Eu3TaAs3O (Pnma): theory against experiment

Volume: experiment: 26.89 Å³/atom (diffraction) | calculated: r2SCAN+rVV10 25.43 Å³/atom